Computed values

Q: What does TPSS give for Mn5O8 (C2/m) (-3.6% uniaxial strain along [010])?
A: The largest atomic spin magnetic moment is 3.934 Bohr magnetons.
In the lab, unstrained Mn5O8 (C2/m) shows an ordered moment of 3.8 μB (for Mn, 9 K, neutron powder diffraction).

Q: What does PBE give for Cr₃MnSi₄ (R3) ((0001)-plane biaxial strain: +1.6%, cell clamped out of plane) (remark: doubtful)?
A: The largest atomic spin magnetic moment is 1.227 Bohr magnetons.